Calculated properties

MgPbF6 (#225) by PET-MAD-S 1.6 (machine-learned potential) => volume 17 Å³/atom; vs experimental value: MgPbF6 (R-3): volume = 13.88 Å³/atom (diffraction)
Hf2SnTe3H6 (#8) by HISS+SOC => volume 15 Å³/atom
SrMgInZn (#160), in the SrMgAgZn lattice by HSE06 hybrid DFT => density of states within about 0.2 eV of the Fermi level 0.513 states/eV per atom, mean Fermi velocity 5.667 10⁵ m/s
BaCaMgTe3 (#63), (100) in-plane biaxial strain of +3% by DFT (PBEsol) => computed band gap 1.5 eV
MoN (P63/mmc), +0.5% uniaxial strain along [0001] by r2SCAN meta-GGA => density of states within about 0.2 eV of the Fermi level 0.353 states/eV per atom, energy relative to the unstrained cell 0.494 meV/atom, uniaxial stress, positive in tension 3.186 GPa
WPtCd (#129) by SG4 => density of states within about 0.2 eV of the Fermi level 0.438 states/eV per atom
CaInP (#156) by DFT (PBEsol) => elastic Debye temperature 293.6 K
ZrTa2W3 (#10), in the TiTa2W3 lattice by DFT (PBEsol) => density of states within about 0.2 eV of the Fermi level 0.935 states/eV per atom, Drude plasma energy (mean over directions) 6.867 eV, resistivity times mean free path, ρλ (mean over directions) 6.414 10⁻¹⁶ Ω m²
TiTa2W3 (#35) by PET-OMAD-S (machine-learned potential) => lowest optical phonon at the zone centre (negative if imaginary) 25.91 cm⁻¹
Rb2K2Sr3CaP4 (#42) by r2SCAN meta-GGA => mean electron effective mass 0.29 m_e
WMoSe4 (Cm) by r²SCAN+D3(BJ) => lowest optical phonon at the zone centre (negative if imaginary) 104.1 cm⁻¹
KLiCu2Br4 (I222) by DFT (PBEsol) => volume 27 Å³/atom